Simulation summary

| Compound | Symmetry | Case | Method | Volume [Å³/atom] | experiment |
|---|---|---|---|---|---|
| Sn₄S₃Se₄Te | P3m1 | - | rev-vdW-DF2 | 25.7 | - |
| Nb5CN4 | R-3m | at 10 GPa | r2SCAN meta-GGA | 10.5 | - |
| orthorhombic PtSi | Pnma | - | MACE-MPA-0 (machine-learned potential) | 15.2 | volume 14.79 Å³/atom (diffraction) |
| In3AlN4 | Cm | - | r2SCAN meta-GGA | 14.2 | - |
| CaB₆ | Pm-3m | - | DFT (PBEsol) | 10.0 | volume 10.17 Å³/atom (diffraction) |
| V₃Ti₃GeSi₂ | P-62m | - | PET-OMat-S (machine-learned potential) | 14.8 | - |
| Zn₃MgO₄ | Cm | - | MACE-MPA-0 (machine-learned potential) | 12.3 | - |
| KO | P-62m | - | DFT (PBEsol) | 17.6 | KO (Cmce): volume 19.10 Å³/atom (diffraction) |
| Cu₃Ru | Pmmm | - | DFT-LDA | 11.6 | - |
| Li₈SiGeO₈ | Amm2 | +0.8% axial strain in the [010] direction | rigid-ion Morse (force field) | 9.5 | - |
| Ga₂InAs₃ | Imm2 | (010) in-plane biaxial strain of +1% | DFT (PBEsol) | 24.7 | - |
| Sn₂CdPb₃Te₆ | Amm2 | - | DFT (PBE) | 33.4 | - |